At the r2SCAN+rVV10 level, Tl₂Zn₃SeS₄ (R3m, No. 160) shows an electron density-of-states effective mass of 1.61 m0, a smallest principal value of the conduction-band effective mass tensor of 0.66 m0, a largest principal value of the conduction-band effective mass tensor of 1.25 m0, an energy separation to the next conduction band at the CBM of 0.93 eV, a hole DOS mass of 3.15 m0 and an effective hole mass m_h* along the direction of smallest mass of 0.57 m0.
At the DFT (r2SCAN) level, BaCu₂SnSe₄ (Ama2, No. 40) shows an electron density-of-states effective mass of 0.20 m0, a smallest principal value of the conduction-band effective mass tensor of 0.14 m0, a largest principal value of the conduction-band effective mass tensor of 0.34 m0, an energy separation to the next conduction band at the CBM of 0.75 eV, a hole DOS mass of 2.75 m0 and an effective hole mass m_h* along the direction of smallest mass of 0.66 m0.
According to r2SCAN+rVV10, PbSb2O6-type SrSb2O6 (P-31m) has an electron density-of-states effective mass of 0.42 m0, a smallest principal value of the conduction-band effective mass tensor of 0.38 m0, a largest principal value of the conduction-band effective mass tensor of 0.55 m0, an energy separation to the next conduction band at the CBM of 3.00 eV, a hole DOS mass of 8.24 m0 and an effective hole mass m_h* along the direction of smallest mass of 2.85 m0.
According to r2SCAN+rVV10, Tl₂MgHfS₄ (C2/c, No. 15) has an electron density-of-states effective mass of 0.86 m0, a smallest principal value of the conduction-band effective mass tensor of 0.60 m0, a largest principal value of the conduction-band effective mass tensor of 0.70 m0, an energy separation to the next conduction band at the CBM of 0.76 eV, a hole DOS mass of 0.47 m0 and an effective hole mass m_h* along the direction of smallest mass of 0.16 m0.
According to DFT (r2SCAN), MgAl₂Te₄ (R-3m, No. 166) has an electron density-of-states effective mass of 0.31 m0, a smallest principal value of the conduction-band effective mass tensor of 0.19 m0, a largest principal value of the conduction-band effective mass tensor of 0.40 m0, an energy separation to the next conduction band at the CBM of 0.52 eV, a hole DOS mass of 5.70 m0 and an effective hole mass m_h* along the direction of smallest mass of 1.15 m0.
At the r2SCAN+rVV10 level, CaZrNI₃ (P2₁/c, No. 14) shows an electron density-of-states effective mass of 0.66 m0, a smallest principal value of the conduction-band effective mass tensor of 0.29 m0, an energy separation to the next conduction band at the CBM of 1.55 eV, a hole DOS mass of 1.57 m0, an effective hole mass m_h* along the direction of smallest mass of 1.09 m0 and a separation ΔE between the top valence band and the next lower band at the hole band edge of 0.08 eV.
According to r2SCAN+rVV10, BaCu2S2 (I4/mmm) has an electron density-of-states effective mass of 0.45 m0, a smallest principal value of the conduction-band effective mass tensor of 0.21 m0, a largest principal value of the conduction-band effective mass tensor of 2.59 m0, an energy separation to the next conduction band at the CBM of 1.33 eV, a hole DOS mass of 3.62 m0 and an effective hole mass m_h* along the direction of smallest mass of 1.08 m0.
At the r2SCAN+rVV10 level, Zn2SeCl2 (P-4m2) shows an electron density-of-states effective mass of 0.28 m0, a smallest principal value of the conduction-band effective mass tensor of 0.25 m0, a largest principal value of the conduction-band effective mass tensor of 0.37 m0, an energy separation to the next conduction band at the CBM of 1.16 eV, a hole DOS mass of 4.51 m0 and an effective hole mass m_h* along the direction of smallest mass of 0.53 m0.
At the DFT (r2SCAN) level, rutile-type ZrO₂ shows an electron density-of-states effective mass of 3.08 m0, a smallest principal value of the conduction-band effective mass tensor of 0.91 m0, a largest principal value of the conduction-band effective mass tensor of 1.05 m0, an energy separation to the next conduction band at the CBM of 0.19 eV, a hole DOS mass of 1.95 m0 and an effective hole mass m_h* along the direction of smallest mass of 1.89 m0.
According to DFT (r2SCAN), PbYCuSe3 (Cmcm) has an electron density-of-states effective mass of 2.29 m0, a smallest principal value of the conduction-band effective mass tensor of 0.46 m0, a largest principal value of the conduction-band effective mass tensor of 1.39 m0, an energy separation to the next conduction band at the CBM of 0.71 eV, a hole DOS mass of 1.53 m0 and an effective hole mass m_h* along the direction of smallest mass of 0.56 m0.
According to r2SCAN+rVV10, ReAlSi (Cm, No. 8) has an electron density-of-states effective mass of 1.65 m0, a smallest principal value of the conduction-band effective mass tensor of 0.27 m0, a largest principal value of the conduction-band effective mass tensor of 1.06 m0, an energy separation to the next conduction band at the CBM of 1.40 eV, a hole DOS mass of 0.81 m0 and an effective hole mass m_h* along the direction of smallest mass of 0.21 m0.
According to r2SCAN+rVV10, Ca₂Mn₄As₃P (P4mm, No. 99) has an electron density-of-states effective mass of 1.02 m0, a smallest principal value of the conduction-band effective mass tensor of 0.52 m0, a largest principal value of the conduction-band effective mass tensor of 1.30 m0, an energy separation to the next conduction band at the CBM of 0.05 eV, a hole DOS mass of 2.37 m0 and an effective hole mass m_h* along the direction of smallest mass of 0.41 m0.
According to r2SCAN+rVV10, CuI (P4/nmm, No. 129) has an electron density-of-states effective mass of 0.23 m0, a smallest principal value of the conduction-band effective mass tensor of 0.23 m0, a largest principal value of the conduction-band effective mass tensor of 0.25 m0, an energy separation to the next conduction band at the CBM of 1.39 eV, a hole DOS mass of 1.90 m0 and an effective hole mass m_h* along the direction of smallest mass of 0.64 m0. Experiment gives CuI (F-43m) an electron mass of 0.3 m_e (quoted handbook value) and a hole mass of 1.4 m_e (from emission band temperature shift, exciton-electron collision emission).
At the DFT (r2SCAN) level, FeSbO₄ (Cmmm, No. 65) shows an electron density-of-states effective mass of 1.289 m0, a smallest principal value of the conduction-band effective mass tensor of 0.935 m0, a largest principal value of the conduction-band effective mass tensor of 1.925 m0, an energy separation to the next conduction band at the CBM of 0.54 eV, a hole DOS mass of 2.948 m0 and an effective hole mass m_h* along the direction of smallest mass of 1.25 m0.
According to DFT (r2SCAN), TlNbO₃ (C2/c, No. 15) has an electron density-of-states effective mass of 0.89 m0, a smallest principal value of the conduction-band effective mass tensor of 0.71 m0, a largest principal value of the conduction-band effective mass tensor of 0.90 m0, an energy separation to the next conduction band at the CBM of 0.78 eV, a hole DOS mass of 3.14 m0 and an effective hole mass m_h* along the direction of smallest mass of 1.29 m0.
According to r2SCAN+D4, TiGeTe₆ (C2/m, No. 12) has an electron density-of-states effective mass of 0.60 m0, a minimum CB to CB+1 separation ΔE_min around the CBM of 0.26 eV, a smallest principal value of the conduction-band effective mass tensor of 0.20 m0, a largest principal value of the conduction-band effective mass tensor of 1.16 m0, an energy separation to the next conduction band at the CBM of 0.48 eV and a hole DOS mass of 1.58 m0.